Computed values

[SevenNet-0 (machine-learned potential)] TaVO5 in I4mm: V/N = 17.6 A^3/atom [expt.: TaVO5 (Pnma): volume 16.19 Å³/atom (diffraction)]
[r²SCAN] cubic MnZn6O8 in Fm-3m: V/N = 10.2 A^3/atom
[LDA] tetragonal InSc2YN4 in P4/mmm: incompressibility = 202 GPa
[GGA-PBE] orthorhombic Al3Ni in Cmmm: V/N = 14.2 A^3/atom
[GGA-PBEsol] Fe3TlTe3 in P63/m, +2.4% uniaxial strain along [0001]: density of states within about 0.4 eV of the Fermi energy = 0.648 states/eV per atom, DOS spin polarization near EF = 31.29 %, highest spin moment of any atom = 2.211 μ_B
[GGA-PBEsol] Ta2TiVC4 in Pmmm, -1.6% biaxial strain in the (010) plane: a = 3.026 Å, lattice parameter b = 4.366 Å, unit-cell edge length c = 6.055 Å, density = 10.56 g/cm³, mean nearest-neighbor separation = 2.134 Å, smallest first-neighbour distance of carbon = 2.127 Å
[GGA-PBEsol] rutile GeO2 in P42/mnm: V/N = 9.4 A^3/atom [expt.: volume 9.26 Å³/atom (diffraction)]
[LDA] tetragonal Mg2SSe in P-4m2 (remark: without LO-TO splitting): highest phonon wavenumber at q = 0 (without LO–TO splitting) = 333 cm^-1
[PET-OMat-S (machine-learned potential)] monoclinic Ti2V2Si3Ni in Pm: incompressibility = 160 GPa
[PET-OMat-S (machine-learned potential)] In3B2As5 in R3m: incompressibility = 61 GPa
[GGA-PBE] trigonal Cu2GeHfO4 in P-3m1: density of states within about 0.2 eV of the Fermi energy = 0.301 states/eV per atom
[SCAN] trigonal GeTi2C2Sn in P3m1 (remark: doubtful: it includes the strain energy of another functional's geometry): ΔHf = 0.17 eV per atom